Calculated properties

PBE+D3(BJ) gives ordered ZrS0.5SeTe0.5 [P3m1] (ε_[1-100] = -1%, uniaxial) an average DOS within approximately ±0.4 eV of the Fermi level of 0.474 states/eV per atom, an E_strained − E_unstrained of 0.580 meV atom⁻¹ and a uniaxial stress (tension positive) of -0.627 GPa.
GGA-PBEsol gives a sheet of Br6Mg2Sn an E_vac − E_CBM of 3.38 eV.
GGA-PBEsol gives beta-Co an average volume per atom of 10.4 Å3/atom. When it is measured, the volume is 11.13 Å³/atom (291 K, diffraction).
PBE0 gives Sc3GaAlN5 [I4mm] (+1.5% biaxial strain in the (001) plane) a computed E_g of 2.15 eV.
optB88-vdW gives 2H-S2W [P6_3/mmc] ((0001) in-plane biaxial strain of -1.5%) a CBM effective mass of 0.53 mₑ.
GLLB-SC predicts that ordered Sc0.5Ga0.5N [P-4m2] (ε_[100] = +4.5%, uniaxial) has a CBM effective mass of 0.29 mₑ.
GGA-PBE gives TaNbCo4 [P-3m1] (+1% biaxial strain in the (0001) plane) a magnetic moment per atom of 0.37 μB/atom.
WC predicts that Mn3Co2Ni [P4/mmm] has a magnetic moment per atom of 2.13 μB/atom.
revPBE predicts that ordered Cd0.5Zn0.5O [P3m1] (with the lattice vectors of MgZnO2) has a lowest ω_opt(Γ) (< 0 if imaginary) of 37.28 cm⁻¹.
PBE0@PBE gives a sheet of AgBP2S6 (-0.75% biaxial strain in its plane) a computed lowest direct band-gap energy E_dir of 3.051 eV.
GGA-PBE gives ordered Hf0.5Ti0.5O2 [Cm] (ε_[010] = -2%, uniaxial) an average volume per atom of 13.5 Å3/atom.
r²SCAN predicts that AgGeLa3S7 [P6_3] ((0001) in-plane biaxial strain of +1%) has an average volume per atom of 23.6 Å3/atom.
GGA-PBE predicts that ordered In0.75Ga0.25P0.5As0.5 [P-4m2] (under +1.5% shear between [100] and [001]) has an E_strained − E_unstrained of 0.680 meV atom⁻¹ and a shear stress of 0.565 GPa.
GGA-PBEsol gives a sheet of BrGe2P (+1% equibiaxial in-plane strain) an ionization energy of 5.46 eV.
GGA-PBE predicts that GeSi3O8 [P-4] (+2.4% biaxial strain in the (001) plane) has a CBM effective mass of 1.07 mₑ.
GGA-PBEsol gives C2SiTi [P3m1] ((0001) in-plane biaxial strain of +2%) a strain perpendicular to the (0001) plane of -1.290 %.
GGA-PBEsol predicts that ordered HgSe0.5Te0.5 [P-4m2] (remark: doubtful) has an arithmetic mean of the Voigt and Reuss shear moduli of 12.47 GPa, an E_Hill of 34.31 GPa, an elastic constant C11 of 68.44 GPa, an elastic constant C12 of 30.11 GPa, an elastic constant C13 of 40.81 GPa and an elastic constant C33 of 55.68 GPa.
GFN1-xTB (tight binding) gives rock salt AgBr an elastic constant C44 of 6.21 GPa, a ν_VRH of 0.407, a longitudinal wave velocity of the polycrystalline aggregate of 3.341 km/s, a shear sound speed (polycrystalline) of 1.322 km/s and a Debye temperature from elastic constants of 152.2 K. Experiment gives it a C44 of 7.2 GPa (rock-salt, single crystal, 300 K), a Poisson's ratio of 0.398 (rock salt, 298 K, Hill average of single-crystal constants, ultrasonic pulse), a longitudinal speed of sound of 3.06 km/s (low temperature, LA phonon velocity near zone centre) and a Debye temperature of 144 K (298 K, calorimetric, room temperature fit).
PBE+U predicts that AgCu2VO4 [C2/c] has a formation energy from the elements of -1.34 eV atom⁻¹.
BKS (force field) predicts that α-cristobalite SiO2 [P41212] (+0.75% shear strain between [110] and [001]) (remark: without LO-TO splitting) has a highest phonon wavenumber at q = 0 (without LO–TO splitting) of 1235 cm⁻¹. As measured, unstrained SiO2 (P41212) has a highest zone-centre phonon of 1196 cm⁻¹ (powder, infrared spectroscopy).
AM05 predicts that AlO6Sc3 [R3] (remark: doubtful) has a directionally averaged hole effective mass (harmonic mean) of 1.374 mₑ.
r²SCAN predicts that ordered Ba0.5Sr0.5TiO3 [Amm2] has an average volume per atom of 12.5 Å3/atom.
GGA-PBEsol gives Ni (FM state) a magnetic moment per atom of 0.61 μB/atom. Experimentally, Ni (Fm-3m) has a saturation moment per atom of 0.605 μB.
GGA-PBEsol gives CsCl-type BeNi ((001) in-plane biaxial strain of -1.6%) (remark: without LO-TO splitting) a highest phonon wavenumber at q = 0 (without LO–TO splitting) of 512 cm⁻¹.